Calculated properties

compound & space group & system & method & remark & result & lab value \\
\hline
MgSiSb$_{2}$ & P3m1, No. 156 & - & PET-OMat-S (machine-learned potential) & without LO-TO splitting & ω$_{max}$(Γ) 326 cm-1 & - \\
LaPd2As2 & P4/mmm & - & PET-OMat-S (machine-learned potential) & - & C$_{44}$ 12.14 GPa; Voigt-Reuss-Hill Poisson ratio ν$_{VRH}$ 0.368; longitudinal acoustic velocity (polycrystalline average) 3.891 km s⁻¹; isotropic aggregate V$_{S}$ 1.776 km s⁻¹; Debye temperature derived from elastic moduli 219.5 K & LaPd2As2 (I4/mmm): Debye temperature 261 K (calorimetric, low-temperature specific heat) \\
molybdenum zirconium chromium nitride (MoZrCrN$_{3}$) & P3m1, No. 156 & at the lattice parameters of HfZrCrN$_{3}$ & HSE06 & - & calculated band-gap energy 0.00 eV & - \\
C & Fd-3m & - & LDA & - & Voigt-Reuss-Hill Poisson ratio ν$_{VRH}$ 0.074; H$_{V}$ (empirical estimate) 83.15 GPa; longitudinal acoustic velocity (polycrystalline average) 18.20 km s⁻¹; isotropic aggregate V$_{S}$ 12.34 km s⁻¹; Debye temperature derived from elastic moduli 2268 K & Poisson's ratio 0.07 (diamond, CVD), Vickers hardness 7000 kgf/mm², or 68.65 GPa (diamond), longitudinal speed of sound 18000 m/s (diamond, average value), transverse speed of sound 12.31 km/s (cubic, 298 K, quasi-isotropic), Debye temperature 1840 K (diamond, calorimetric, specific heat) \\
SnSi$_{4}$C$_{2}$Ge$_{3}$ & Cm, No. 8 & uniaxial [001] strain of +2% & PBEsol & - & D(E) averaged from about 0.2 eV below to about 0.2 eV above E$_{F}$ 0.071 states/eV per atom; strain-induced change in total energy 4.628 meV atom⁻¹; σ (uniaxial, tension positive) 4.307 GPa & - \\
SnS2 & Fd-3m & - & PBE & - & average volume per atom 24.4 Å3/atom & - \\
In3Ga2P3As2 & Imm2 & - & HSE06 & - & calculated min. direct gap 1.223 eV & - \\
cesium lead selenide (Cs$_{2}$PbSe$_{3}$) & C2/m, No. 12 & - & r2SCAN & - & enthalpy of formation -0.95 eV per atom & - \\
CaFe2PAs & I4mm & -1% uniaxial strain along [100] & LDA & - & D(E) averaged from about 0.2 eV below to about 0.2 eV above E$_{F}$ 0.472 states/eV per atom; strain-induced change in total energy 1.174 meV atom⁻¹; σ (uniaxial, tension positive) -2.323 GPa & - \\
ordered Mg$_{0.2}$Zn$_{0.8}$O & P6$_{3}$mc, No. 186 & - & rigid-ion Morse (force field) & - & compression modulus 144 GPa & - \\
hafnium tin selenide (HfSn$_{2}$Se$_{6}$) & - & two-dimensional structure, biaxially strained in plane by +0.75% & PBEsol & - & calculated min. direct gap 0.816 eV & - \\
intermetallic AgAu$_{2}$Sn & Pmm2, No. 25 & - & PBEsol & - & D(E) averaged from about 0.2 eV below to about 0.2 eV above E$_{F}$ 0.288 states/eV per atom & - \\